Within DFT (r2SCAN), a neutral Va_C center (site 2 of 2) in Nb2CN in Imma (32-atom supercell) is found to have a mean radial shift ⟨Δr⟩ of the defect's first neighbours (negative if inward) of 0.021 Å and a maximum host-atom displacement of 0.080 Å.
Within LDA (VWN), YPb3 in Pm-3m is found to have a Fermi-surface average of v_F of 5.715 10⁵ m/s.
A Sn_Cd center (site 1 of 2) in ordered Mg0.2Cd0.4Zn0.4O in R3m (on 1 of 6 sublattice sites) was studied in DFT (PBE), where its lattice parameter a equals 3.379 Å, its cell length c equals 42.96 Å, its mean distance between the dopant and its 4 nearest neighbours equals 2.156 Å and its relative change in volume per atom equals 0.516 %.
Within MACE-MPA-0 (machine-learned potential), a neutral Va_O center (next to 3 Sn) in HfSnO4 in P21/m (24-atom cell, μ_i = μ_i(pure element)) is found to have a defect formation energy of 3.42 eV.
Within DFT (PBE), RuIrNiCu in Pmm2 is found to have a lowest ω_opt(Γ) (< 0 if imaginary) of 114.8 1/cm.
Within SCAN, an atomically thin sheet of Bi2Te2Se in R-3m (thickness 1 layer) (remark: doubtful: it includes the strain energy of another functional's geometry) is found to have a formation energy per atom of -0.21 eV/atom.
A thin film exposing the (110) face of PdHg (thickness ≈ 11 Å) was studied in DFT (PBEsol), where its average DOS within approximately ±0.2 eV of the Fermi level equals 0.345 states/eV per atom.
a SbVTe4(100) slab in Pmn21 (t_film = 5.4 Å) was studied in DFT (PBEsol), where its mean nearest-neighbour (NN) spacing equals 2.619 Å, its extent of the slab's atomic coordinates along the surface normal equals 5.574 Å and its minimum distance between any two atoms equals 2.446 Å.
A neutral H_i center in β-carborundum (32-atom supercell, C-rich conditions) was studied in MACE-MPA-0 (machine-learned potential), where its defect formation energy equals 1.83 eV.
A neutral Va_Cr center in a sheet of chromium silicon tritelluride (30-atom supercell) was studied in DFT (PBE), where its electron work function equals 5.13 eV.
Measurements on BN (cubic, F-43m) find an electron affinity of -0.3 eV. Within DFT (PBE), the (11-20) surface of w-BN in P63mc (5.1 Å film) is found to have a conduction band minimum below the vacuum level of 2.63 eV.
Measurements on MoTe2 (1T' (monoclinic), P21/m) find a work function of 4.5 eV (film, UPS). Within DFT (LDA), an atomically thin sheet of β-molybdenum(IV) telluride (layer count 2) is found to have an electron work function of 4.69 eV.
a MnFeCo2(110) slab in P4mm (t_film = 5.1 Å) was studied in DFT (PBEsol), where its max. atomic spin moment m_s equals 3.562 Bohr magnetons.
an ordered In0.25Ga0.75As0.5Sb0.5(11-20) slab in P3m1 (t_film = 4.3 Å) was studied in DFT (PBE), where its calculated E_g equals 1.49 eV.
Within DFT (LDA), a Mn2FeSn(100) slab in Ama2 (t_film = 4.2 Å) is found to have an average DOS within approximately ±0.2 eV of the Fermi level of 1.299 states/eV per atom, a spin polarization ratio near the Fermi energy of -16.89 % and a max. atomic spin moment m_s of 3.062 Bohr magnetons.
Within DFT (PBE), ordered Sn0.875Si0.125 in I-42m (remark: doubtful: the cell and its end members may not have kept one structure) is found to have a ΔE_mix vs. I41/amd Sn and I41/amd Si of 49.87 meV per atom.
Experiment gives InP (P63mc) a band gap of 1.42 eV (nanostructure, 300 K, photoluminescence). Within DFT (PBE), a neutral P vacancy in wurtzite InP in P63mc (36-atom cell) is found to have a calculated widest gap in the density of states around E_F of 0.550 eV and a calculated energy separation between the highest filled and lowest empty states of 0.000 eV.
Within DFT (PBEsol), a Mn_Zr center in ZrTa2C3 in P-3m1 (on 1 of 4 sublattice sites) is found to have an average DOS within approximately ±0.4 eV of the Fermi level of 0.346 states/eV per atom, a spin polarization ratio near the Fermi energy of 0.51 %, a net spin magnetisation per cell of 2.553 Bohr magnetons and a max. atomic spin moment m_s of 2.468 Bohr magnetons.
In the lab, bulk WS2 (3R, R3m) shows a smallest direct gap of 2.06 eV (77 K, A exciton transition energy, exciton binding not added). An atomically thin sheet of 3R-tungsten(IV) sulfide in R3m (thickness 1 layer) was studied in GLLB-SC, where its calculated direct gap E_g,dir equals 2.527 eV.
Within DFT (PBEsol), Sn substituting for In (site 3 of 3) in In3Ga2AlSb6 in P3m1 (1 in 9) (remark: doubtful) is found to have a substitution energy E_sub of 0.50 eV.
In the lab, SnO (P4/nmm) shows an optical gap of 4.2 eV (nanostructure, 1 layer, electron energy-loss onset). Within PBE0@PBE, a sheet of SnO in Pmn21 (2 layers) is found to have a calculated E_g of 3.55 eV.
Within DFT (r2SCAN), a Ge_P center (site 2 of 3) in Nb3AsP2 in C2 (on 1 of 12 sublattice sites) is found to have a lattice parameter a of 4.793 Å, a b-axis lattice constant of 11.57 Å, a cell length c of 7.565 Å, a mean distance between the dopant and its 6 nearest neighbours of 2.607 Å and a relative change in volume per atom of 0.534 %.
A C_N center in zirconium(III) nitride in I4/mmm (25% C doping, -3% biaxial strain in the (001) plane) was studied in DFT (LDA), where its average DOS within approximately ±0.4 eV of the Fermi level equals 0.269 states/eV per atom.
A neutral Pd-on-La antisite in LaPd2As2 in I4/mmm (25-atom cell, from the pure elements) was studied in DFT (PBE), where its defect formation energy equals 3.94 eV.